Relaxed structures from a DFT study of Mg on Ge's site in Ge (Fd-3m)

They can include metastable forms and reference structures, such as a clean host or a free molecule. Learned potentials proposed many of the starting structures, and made any amorphous part.

A periodic cell (Ge53Mg), relaxed in HSE06:
54
Lattice="8.5147 -8.5147 0 8.5147 0 8.5147 0 -8.5147 8.5147" pbc="T T T"
Ge 4.974 -3.54 2.16
Ge 7.691 -6.247 2.293
Ge 2.266 -0.821 2.292
Ge 3.538 -4.975 3.546
Ge 9.228 -10.676 3.567
Ge 6.351 -7.798 3.567
Ge 7.812 -9.216 4.967
Ge 4.944 -6.386 4.999
Ge 10.658 -6.373 4.972
Ge 2.129 -3.571 4.999
Ge 7.817 -3.51 5.001
Ge 5.003 -0.698 5
Ge 9.269 -13.507 6.403
Ge 12.083 -10.652 6.381
Ge 6.39 -10.638 6.382
Ge 3.522 -7.758 6.403
Ge 9.233 -7.795 6.38
Ge 6.378 -4.946 6.381
Ge 7.837 -12.055 7.785
Ge 4.974 -9.193 7.785
Ge 10.658 -9.221 7.792
Ge 7.808 -6.371 7.793
Ge 13.494 -6.396 7.786
Ge 4.972 -3.543 7.839
Ge 10.632 -3.534 7.788
Ge 2.08 -6.438 7.863
Ge 7.86 -0.65 7.85
Ge 6.395 -13.469 9.181
Ge 12.049 -13.495 9.157
Ge 3.56 -10.634 9.183
Ge 9.24 -10.634 9.221
Ge 14.926 -10.617 9.153
Ge 6.394 -7.789 9.221
Ge 12.073 -7.802 9.219
Ge 9.226 -4.956 9.22
Mg 9.222 -16.321 9.436
Ge 10.672 -12.062 10.617
Ge 7.826 -9.203 10.633
Ge 13.503 -9.231 10.616
Ge 4.966 -6.359 10.618
Ge 10.64 -6.389 10.631
Ge 7.797 -3.526 10.616
Ge 14.915 -13.474 12.048
Ge 12.07 -10.628 12.048
Ge 12.119 -16.305 12.086
Ge 9.243 -13.426 12.086
Ge 6.411 -10.62 12.059
Ge 9.233 -7.796 12.079
Ge 13.493 -12.051 13.46
Ge 10.659 -9.219 13.493
Ge 7.809 -6.371 13.493
Ge 14.938 -16.347 14.91
Ge 12.08 -13.463 14.897
Ge 9.199 -10.605 14.912

A periodic cell (Ge53Mg, charge -1, net moment 1 μB), relaxed in HSE06:
54
Lattice="8.5147 -8.5147 0 8.5147 0 8.5147 0 -8.5147 8.5147" pbc="T T T"
Ge 4.974 -3.54 2.144
Ge 7.73 -6.283 2.24
Ge 2.227 -0.785 2.239
Ge 9.245 -10.663 3.572
Ge 6.367 -7.782 3.57
Ge 3.547 -4.967 3.562
Ge 7.814 -9.214 4.958
Ge 4.952 -6.394 4.991
Ge 10.656 -6.374 4.963
Ge 2.121 -3.564 4.992
Ge 7.825 -3.518 4.993
Ge 4.995 -0.688 4.991
Ge 9.268 -13.498 6.407
Ge 12.083 -10.65 6.388
Ge 6.393 -10.636 6.384
Ge 3.531 -7.759 6.406
Ge 9.234 -7.795 6.389
Ge 6.378 -4.946 6.389
Ge 7.826 -12.061 7.788
Ge 4.967 -9.204 7.788
Ge 10.659 -9.221 7.797
Ge 2.086 -6.429 7.838
Ge 7.807 -6.371 7.797
Ge 13.5 -6.388 7.79
Ge 4.971 -3.543 7.838
Ge 10.641 -3.529 7.791
Ge 7.854 -0.659 7.823
Ge 6.388 -13.464 9.218
Ge 12.047 -13.497 9.164
Ge 3.565 -10.64 9.219
Ge 9.235 -10.639 9.229
Ge 14.929 -10.615 9.159
Ge 6.389 -7.794 9.228
Ge 12.077 -7.797 9.227
Ge 9.231 -4.952 9.228
Mg 9.22 -16.322 9.393
Ge 10.665 -12.071 10.624
Ge 7.819 -9.21 10.64
Ge 13.514 -9.223 10.621
Ge 4.956 -6.366 10.624
Ge 10.646 -6.383 10.639
Ge 7.805 -3.516 10.621
Ge 14.916 -13.475 12.046
Ge 12.07 -10.626 12.046
Ge 12.102 -16.32 12.089
Ge 9.227 -13.44 12.091
Ge 6.402 -10.627 12.076
Ge 9.233 -7.796 12.084
Ge 13.492 -12.051 13.457
Ge 10.66 -9.221 13.493
Ge 7.807 -6.37 13.493
Ge 14.929 -16.346 14.914
Ge 12.078 -13.466 14.901
Ge 9.2 -10.614 14.916

A periodic cell (Ge53Mg, charge -2), relaxed in HSE06:
54
Lattice="8.5147 -8.5147 0 8.5147 0 8.5147 0 -8.5147 8.5147" pbc="T T T"
Ge 7.769 -6.335 2.134
Ge 4.968 -3.548 2.119
Ge 2.178 -0.751 2.131
Ge 6.387 -7.753 3.548
Ge 9.273 -10.643 3.55
Ge 3.549 -4.964 3.566
Ge 7.814 -9.213 4.924
Ge 10.638 -6.392 4.929
Ge 4.955 -6.407 4.974
Ge 2.107 -3.558 4.975
Ge 7.824 -3.537 4.976
Ge 4.977 -0.689 4.973
Ge 9.258 -13.487 6.396
Ge 12.071 -10.652 6.387
Ge 6.397 -10.632 6.368
Ge 3.54 -7.769 6.397
Ge 9.225 -7.803 6.381
Ge 6.374 -4.957 6.388
Ge 7.8 -12.073 7.787
Ge 4.955 -9.229 7.786
Ge 10.646 -9.226 7.798
Ge 2.098 -6.414 7.797
Ge 7.802 -6.383 7.798
Ge 13.497 -6.38 7.789
Ge 4.964 -3.549 7.83
Ge 10.651 -3.536 7.788
Ge 7.829 -0.688 7.784
Ge 12.042 -13.501 9.17
Ge 9.221 -10.652 9.226
Ge 14.92 -10.624 9.166
Ge 6.376 -7.809 9.225
Ge 12.073 -7.799 9.224
Ge 9.229 -4.957 9.224
Mg 9.216 -16.328 9.31
Ge 6.372 -13.464 9.254
Ge 3.566 -10.66 9.253
Ge 10.642 -12.089 10.629
Ge 7.804 -9.224 10.641
Ge 13.515 -9.216 10.625
Ge 4.939 -6.389 10.628
Ge 10.644 -6.384 10.641
Ge 7.811 -3.516 10.626
Ge 14.906 -13.482 12.037
Ge 12.064 -10.636 12.036
Ge 12.066 -16.364 12.067
Ge 9.181 -13.474 12.071
Ge 6.385 -10.644 12.08
Ge 9.225 -7.805 12.079
Ge 13.484 -12.06 13.454
Ge 10.654 -9.232 13.487
Ge 7.797 -6.376 13.486
Ge 14.906 -16.352 14.908
Ge 12.059 -13.488 14.885
Ge 9.194 -10.64 14.908

A periodic cell (Ge53Mg, net moment 2 μB), relaxed in HSE06:
54
Lattice="8.5147 -8.5147 0 8.5147 0 8.5147 0 -8.5147 8.5147" pbc="T T T"
Ge 4.967 -3.546 2.139
Ge 7.682 -6.268 2.244
Ge 2.246 -0.833 2.245
Ge 3.542 -4.972 3.549
Ge 9.212 -10.674 3.563
Ge 6.356 -7.813 3.562
Ge 7.808 -9.221 4.956
Ge 4.947 -6.393 4.976
Ge 10.645 -6.385 4.957
Ge 2.124 -3.569 4.979
Ge 7.806 -3.53 4.975
Ge 4.983 -0.707 4.973
Ge 9.248 -13.498 6.398
Ge 6.385 -10.644 6.375
Ge 12.064 -10.644 6.377
Ge 3.532 -7.777 6.397
Ge 9.226 -7.803 6.379
Ge 6.384 -4.966 6.376
Ge 7.82 -12.057 7.781
Ge 4.972 -9.209 7.779
Ge 10.646 -9.223 7.789
Ge 2.115 -6.402 7.816
Ge 7.806 -6.383 7.789
Ge 13.477 -6.39 7.785
Ge 4.962 -3.553 7.795
Ge 10.639 -3.552 7.786
Ge 7.775 -0.737 7.777
Ge 6.369 -13.456 9.193
Ge 12.054 -13.49 9.168
Ge 3.573 -10.659 9.192
Ge 9.227 -10.64 9.219
Ge 14.895 -10.648 9.18
Ge 6.388 -7.802 9.219
Ge 12.062 -7.803 9.218
Ge 9.225 -4.967 9.219
Mg 9.206 -16.338 9.35
Ge 10.663 -12.062 10.608
Ge 7.815 -9.214 10.628
Ge 13.487 -9.231 10.614
Ge 4.966 -6.368 10.609
Ge 10.64 -6.389 10.63
Ge 7.796 -3.544 10.614
Ge 14.905 -13.482 12.049
Ge 12.064 -10.637 12.049
Ge 12.093 -16.301 12.067
Ge 9.246 -13.451 12.067
Ge 6.398 -10.631 12.058
Ge 9.227 -7.802 12.067
Ge 13.486 -12.058 13.454
Ge 10.658 -9.215 13.474
Ge 7.812 -6.374 13.474
Ge 14.914 -16.319 14.896
Ge 12.07 -13.474 14.886
Ge 9.229 -10.628 14.897

A periodic cell (Ge53Mg), relaxed in HSE06:
54
Lattice="8.5147 -8.5147 0 8.5147 0 8.5147 0 -8.5147 8.5147" pbc="T T T"
Ge 4.966 -3.548 2.134
Ge 7.691 -6.266 2.283
Ge 2.247 -0.821 2.282
Ge 3.537 -4.976 3.529
Ge 9.218 -10.682 3.56
Ge 6.346 -7.807 3.559
Ge 7.805 -9.223 4.958
Ge 4.936 -6.391 4.983
Ge 10.648 -6.383 4.957
Ge 2.123 -3.58 4.984
Ge 7.806 -3.515 4.984
Ge 4.998 -0.709 4.983
Ge 9.259 -13.507 6.391
Ge 12.071 -10.654 6.367
Ge 6.385 -10.644 6.372
Ge 3.523 -7.768 6.39
Ge 9.226 -7.803 6.37
Ge 6.376 -4.958 6.367
Ge 7.83 -12.058 7.778
Ge 4.971 -9.2 7.777
Ge 10.649 -9.226 7.785
Ge 2.088 -6.43 7.839
Ge 7.803 -6.38 7.785
Ge 13.481 -6.405 7.778
Ge 4.964 -3.55 7.816
Ge 10.624 -3.548 7.779
Ge 7.837 -0.674 7.827
Ge 14.912 -10.632 9.148
Ge 6.397 -13.487 9.165
Ge 12.049 -13.495 9.151
Ge 3.542 -10.632 9.166
Ge 9.232 -10.64 9.214
Ge 6.388 -7.798 9.214
Ge 12.064 -7.807 9.214
Ge 9.221 -4.965 9.214
Mg 9.214 -16.329 9.373
Ge 10.661 -12.069 10.61
Ge 7.818 -9.211 10.625
Ge 13.493 -9.237 10.609
Ge 4.96 -6.37 10.611
Ge 10.635 -6.394 10.626
Ge 7.791 -3.536 10.609
Ge 14.904 -13.481 12.043
Ge 6.399 -10.633 12.038
Ge 12.063 -10.639 12.043
Ge 12.109 -16.316 12.076
Ge 9.233 -13.437 12.076
Ge 9.226 -7.803 12.068
Ge 13.485 -12.059 13.457
Ge 10.649 -9.227 13.484
Ge 7.802 -6.381 13.484
Ge 14.921 -16.355 14.897
Ge 12.068 -13.475 14.884
Ge 9.192 -10.622 14.899

A periodic cell (Ge53Mg, charge -1, net moment 1 μB), relaxed in DD-RSH-CAM:
54
Lattice="8.5147 -8.5147 0 8.5147 0 8.5147 0 -8.5147 8.5147" pbc="T T T"
Ge 4.974 -3.54 2.139
Ge 7.732 -6.283 2.236
Ge 2.227 -0.784 2.234
Ge 9.245 -10.663 3.571
Ge 6.368 -7.781 3.568
Ge 3.549 -4.965 3.562
Ge 7.815 -9.213 4.956
Ge 4.95 -6.397 4.992
Ge 10.655 -6.375 4.962
Ge 2.118 -3.566 4.994
Ge 7.827 -3.516 4.994
Ge 4.997 -0.686 4.992
Ge 9.268 -13.503 6.411
Ge 12.084 -10.651 6.386
Ge 6.394 -10.634 6.383
Ge 3.527 -7.759 6.41
Ge 9.234 -7.795 6.388
Ge 6.377 -4.946 6.387
Ge 7.826 -12.061 7.788
Ge 4.967 -9.203 7.787
Ge 10.659 -9.222 7.797
Ge 2.075 -6.441 7.847
Ge 7.807 -6.37 7.797
Ge 13.501 -6.388 7.789
Ge 4.971 -3.543 7.841
Ge 10.642 -3.529 7.79
Ge 7.864 -0.648 7.831
Ge 6.388 -13.464 9.217
Ge 12.042 -13.502 9.159
Ge 3.565 -10.64 9.217
Ge 9.236 -10.64 9.228
Ge 14.933 -10.61 9.155
Ge 6.388 -7.794 9.228
Ge 12.078 -7.797 9.227
Ge 9.231 -4.952 9.227
Mg 9.219 -16.323 9.409
Ge 10.666 -12.073 10.622
Ge 7.818 -9.21 10.64
Ge 13.517 -9.223 10.619
Ge 4.954 -6.365 10.622
Ge 10.646 -6.383 10.64
Ge 7.804 -3.514 10.62
Ge 14.916 -13.475 12.044
Ge 12.071 -10.626 12.044
Ge 12.102 -16.32 12.087
Ge 9.228 -13.44 12.09
Ge 6.401 -10.629 12.075
Ge 9.233 -7.796 12.085
Ge 13.493 -12.051 13.457
Ge 10.661 -9.222 13.493
Ge 7.806 -6.369 13.493
Ge 14.933 -16.345 14.918
Ge 12.078 -13.466 14.9
Ge 9.2 -10.61 14.919

A periodic cell (Ge53Mg, charge -2), relaxed in DD-RSH-CAM:
54
Lattice="8.5147 -8.5147 0 8.5147 0 8.5147 0 -8.5147 8.5147" pbc="T T T"
Ge 7.771 -6.335 2.124
Ge 4.969 -3.549 2.118
Ge 2.178 -0.751 2.118
Ge 9.274 -10.636 3.545
Ge 6.391 -7.75 3.544
Ge 3.548 -4.962 3.568
Ge 7.817 -9.209 4.921
Ge 10.634 -6.396 4.927
Ge 4.952 -6.412 4.974
Ge 2.1 -3.558 4.976
Ge 7.829 -3.534 4.977
Ge 4.978 -0.683 4.974
Ge 9.261 -13.49 6.403
Ge 12.074 -10.653 6.385
Ge 6.399 -10.629 6.363
Ge 3.539 -7.768 6.402
Ge 9.224 -7.803 6.386
Ge 6.372 -4.955 6.384
Ge 7.8 -12.07 7.784
Ge 4.958 -9.229 7.784
Ge 10.648 -9.228 7.799
Ge 2.088 -6.426 7.805
Ge 7.798 -6.38 7.799
Ge 13.493 -6.382 7.787
Ge 4.963 -3.55 7.833
Ge 10.652 -3.542 7.786
Ge 7.842 -0.678 7.793
Ge 6.371 -13.464 9.247
Ge 12.037 -13.507 9.163
Ge 3.57 -10.663 9.245
Ge 9.222 -10.654 9.228
Ge 14.924 -10.619 9.161
Ge 6.375 -7.808 9.227
Ge 12.073 -7.8 9.227
Ge 9.227 -4.955 9.227
Mg 9.218 -16.326 9.316
Ge 10.643 -12.094 10.628
Ge 7.807 -9.222 10.644
Ge 13.519 -9.217 10.625
Ge 4.933 -6.388 10.627
Ge 10.642 -6.385 10.645
Ge 7.808 -3.511 10.627
Ge 14.906 -13.483 12.033
Ge 12.064 -10.636 12.033
Ge 12.061 -16.365 12.063
Ge 9.181 -13.478 12.069
Ge 6.385 -10.643 12.081
Ge 9.225 -7.804 12.088
Ge 13.484 -12.061 13.453
Ge 10.658 -9.235 13.491
Ge 7.794 -6.373 13.492
Ge 14.91 -16.353 14.916
Ge 12.057 -13.492 14.88
Ge 9.197 -10.637 14.915

A periodic cell (Ge53Mg, net moment 2 μB), relaxed in DD-RSH-CAM:
54
Lattice="8.5147 -8.5147 0 8.5147 0 8.5147 0 -8.5147 8.5147" pbc="T T T"
Ge 4.967 -3.546 2.139
Ge 7.693 -6.275 2.236
Ge 2.238 -0.821 2.235
Ge 3.542 -4.972 3.546
Ge 9.221 -10.672 3.559
Ge 6.358 -7.805 3.559
Ge 7.807 -9.222 4.952
Ge 4.943 -6.392 4.981
Ge 10.645 -6.384 4.955
Ge 2.123 -3.574 4.983
Ge 7.806 -3.527 4.976
Ge 4.986 -0.707 4.976
Ge 9.243 -13.499 6.399
Ge 6.385 -10.643 6.371
Ge 12.063 -10.644 6.375
Ge 3.531 -7.782 6.397
Ge 9.226 -7.803 6.373
Ge 6.386 -4.966 6.375
Ge 7.814 -12.059 7.786
Ge 4.969 -9.216 7.785
Ge 10.645 -9.221 7.789
Ge 2.107 -6.41 7.82
Ge 7.808 -6.385 7.789
Ge 13.481 -6.385 7.789
Ge 4.961 -3.553 7.797
Ge 10.644 -3.548 7.79
Ge 7.789 -0.724 7.782
Ge 6.371 -13.458 9.205
Ge 12.051 -13.492 9.167
Ge 3.57 -10.657 9.205
Ge 9.225 -10.639 9.215
Ge 14.901 -10.644 9.173
Ge 6.389 -7.805 9.215
Ge 12.065 -7.801 9.214
Ge 9.228 -4.965 9.214
Mg 9.206 -16.338 9.367
Ge 10.657 -12.061 10.61
Ge 7.814 -9.215 10.63
Ge 13.489 -9.228 10.613
Ge 4.966 -6.374 10.61
Ge 10.642 -6.388 10.629
Ge 7.8 -3.543 10.614
Ge 14.904 -13.481 12.043
Ge 12.066 -10.637 12.043
Ge 12.092 -16.308 12.066
Ge 9.239 -13.451 12.066
Ge 6.397 -10.631 12.056
Ge 9.228 -7.8 12.063
Ge 13.485 -12.059 13.453
Ge 10.655 -9.219 13.472
Ge 7.808 -6.376 13.473
Ge 14.913 -16.321 14.898
Ge 12.07 -13.474 14.884
Ge 9.227 -10.63 14.898

A periodic cell (Ge53Mg), relaxed in DD-RSH-CAM:
54
Lattice="8.5147 -8.5147 0 8.5147 0 8.5147 0 -8.5147 8.5147" pbc="T T T"
Ge 4.967 -3.548 2.13
Ge 7.691 -6.264 2.276
Ge 2.248 -0.822 2.275
Ge 3.538 -4.975 3.528
Ge 9.221 -10.683 3.559
Ge 6.346 -7.804 3.558
Ge 7.806 -9.222 4.954
Ge 4.934 -6.392 4.986
Ge 10.648 -6.383 4.955
Ge 2.122 -3.582 4.987
Ge 7.808 -3.514 4.985
Ge 4.999 -0.708 4.984
Ge 9.259 -13.511 6.394
Ge 12.072 -10.655 6.366
Ge 6.386 -10.642 6.369
Ge 3.518 -7.768 6.392
Ge 9.226 -7.803 6.369
Ge 6.375 -4.957 6.366
Ge 7.829 -12.058 7.777
Ge 4.971 -9.201 7.776
Ge 10.65 -9.226 7.785
Ge 7.803 -6.38 7.785
Ge 13.482 -6.404 7.777
Ge 4.963 -3.551 7.82
Ge 10.625 -3.547 7.778
Ge 7.851 -0.659 7.835
Ge 2.07 -6.447 7.851
Ge 12.042 -13.502 9.145
Ge 14.917 -10.627 9.141
Ge 6.392 -13.483 9.165
Ge 3.547 -10.636 9.166
Ge 9.232 -10.64 9.213
Ge 6.388 -7.798 9.213
Ge 12.065 -7.807 9.212
Ge 9.221 -4.964 9.213
Mg 9.211 -16.332 9.407
Ge 10.662 -12.07 10.609
Ge 7.818 -9.211 10.626
Ge 13.497 -9.237 10.608
Ge 4.958 -6.369 10.609
Ge 10.635 -6.394 10.626
Ge 7.791 -3.533 10.608
Ge 14.904 -13.479 12.038
Ge 6.398 -10.633 12.038
Ge 12.066 -10.639 12.038
Ge 12.108 -16.316 12.074
Ge 9.232 -13.436 12.074
Ge 9.226 -7.803 12.068
Ge 13.485 -12.059 13.457
Ge 10.652 -9.228 13.483
Ge 7.8 -6.379 13.483
Ge 14.925 -16.354 14.898
Ge 12.068 -13.476 14.883
Ge 9.193 -10.618 14.9
